Simulation summary

We ran optB88-vdW on a two-dimensional crystal of orthorhombic MoVS4 (Pmma) (thickness of 2 layers) and found that its electron work function is 6.21 eV.
When a (100)-oriented slab of manganese dioxide (thickness ≈ 9 Å, S substituted for the outermost O) is calculated with GGA-PBEsol, the electron work function is 5.82 eV.
We ran LDA on the (11-20) surface of TiAlO3 (R3c) (9.8 Å film) and found that its electron work function is 3.95 eV.
We ran GGA-PBEsol on a (010)-oriented slab of ZrNi (thickness ≈ 10 Å) and found that its electron work function is 3.67 eV.
We ran GGA-PBEsol on a (110)-oriented slab of NaBi (thickness ≈ 12 Å, indexed as {100} in the underlying cubic cell) and found that its electron work function is 3.58 eV.
We ran GGA-PBE on a (100)-oriented monoclinic Ni2GeSi surface (P21) (t_film = 9.3 Å) and found that its electron work function is 4.56 eV.
When a (110)-oriented cubic VFeSb surface (F-43m) (t_film = 6.1 Å) is calculated with GGA-PBEsol (remark: doubtful), the electron work function is 4.44 eV.
When the (100) surface of TiNbGe2Si2 (C2) (4.3 Å film) is calculated with revPBE, the electron work function is 4.07 eV.
When a (0001)-oriented slab of AuAg3 (thickness ≈ 10 Å, Mg substituted for the outermost Ag) is calculated with GGA-PBE, the electron work function is 4.15 eV.
We ran GGA-PBEsol on a (100)-oriented D022 zirconium trialuminide surface (I4/mmm) (t_film = 4.0 Å) and found that its electron work function is 3.99 eV. Experimentally, ZrAl3 (phase not stated) has a work function of 3.31 eV (1400 K, approximate).
When a (11-20)-oriented hexagonal lutetium disilicide surface (t_film = 4.1 Å) is calculated with GGA-PBEsol, the electron work function is 4.55 eV.
When a (111)-oriented slab of RuGe2 (thickness ≈ 14 Å, Ag substituted for the outermost Ge) is calculated with GGA-PBEsol, the electron work function is 4.14 eV.
We ran GGA-PBEsol on a (100)-oriented orthorhombic InAl2Sb3 surface (Imm2) (t_film = 6.7 Å) and found that its electron work function is 4.85 eV.
We ran GGA-PBE on a (100)-oriented orthorhombic HfNiGe2 surface (Pmn21) (t_film = 5.8 Å) and found that its electron work function is 4.30 eV.
When a (11-20)-oriented slab of calcium magnesium silicide (~9 Å thick, indexed on the ordered crystal's axes, outermost Mg replaced by Ag) is calculated with GGA-PBE, the electron work function is 3.50 eV.
When a (100)-oriented orthorhombic K2Au3 surface (Immm) (t_film = 4.8 Å) is calculated with GGA-PBE, the electron work function is 3.46 eV.
When the (100) surface of D022 NbAl3 (I4/mmm) (7.7 Å film) is calculated with r²SCAN, the electron work function is 4.34 eV.
When a (110)-oriented B2 CoFe surface (t_film = 5.9 Å) is calculated with LDA, the electron work function is 4.98 eV.
We ran GGA-PBE on the (100) surface of LiFeAs (P4/nmm) (3.8 Å film) and found that its electron work function is 4.14 eV.
We ran GGA-PBEsol on a (10-10)-oriented hexagonal lutetium monosulfide surface (P63/mmc) (t_film = 9.4 Å) and found that its electron work function is 3.69 eV.
When a (110)-oriented tetragonal Nb2CrFe surface (P4/mmm) (t_film = 8.6 Å) is calculated with GGA-PBE, the electron work function is 4.35 eV.
When a (001)-oriented slab of nickel monosilicide (thickness ≈ 11 Å, Pt substituted for the outermost Ni) is calculated with revPBE, the electron work function is 4.52 eV.
When a two-dimensional crystal of hexagonal niobium diselenide (P63/mmc) (thickness of 2 layers) is calculated with r²SCAN+rVV10, the electron work function is 5.78 eV. Experimentally, NbSe2 (P63/mmc) has a work function of 5.9 eV.
We ran GGA-PBE on a (101)-oriented tetragonal HfWO4 surface (P4/mmm) (t_film = 11.5 Å) and found that its electron work function is 3.93 eV.
When the (11-20) surface of α-Zr (P63/mmc) (4.8 Å film) is calculated with GGA-PBEsol, the electron work function is 3.35 eV. Experimentally, Zr (hcp, P63/mmc) has a work function of 4.1 eV (298.15 K).
When neutral Bi on the Te site (BiTe) (next to 3 Bi and 3 Sb) in a sheet of BiSbTe3 (20-site supercell) is calculated with revPBE, the electron work function is 4.92 eV.
We ran GGA-PBEsol on a (001)-oriented fcc nickel surface (t_film = 10.6 Å) and found that its electron work function is 5.01 eV. Experiment gives the (001) surface of Ni (Fm-3m) a work function of 5.22 eV ((001) face).
When a (010)-oriented orthorhombic TaNbN2 surface (Pmm2) (t_film = 10.3 Å) is calculated with GGA-PBEsol, the electron work function is 4.33 eV.
We ran r²SCAN+SOC on a (11-20)-oriented hexagonal Ta2AsP surface (P-6m2) (t_film = 10.0 Å) and found that its electron work function is 4.22 eV.
When a (110)-oriented fcc titanium surface (t_film = 17.2 Å) is calculated with GGA-PBEsol, the electron work function is 3.38 eV. Experiment gives Ti (P63/mmc) a work function of 4.33 eV.
We ran GGA-PBE on the (110) surface of B2 RuAl (Pm-3m) (4.2 Å film) and found that its electron work function is 4.71 eV.
We ran GGA-PBE on a (100)-oriented orthorhombic Ni3Sn surface (Pmmn) (t_film = 6.4 Å) and found that its electron work function is 4.73 eV.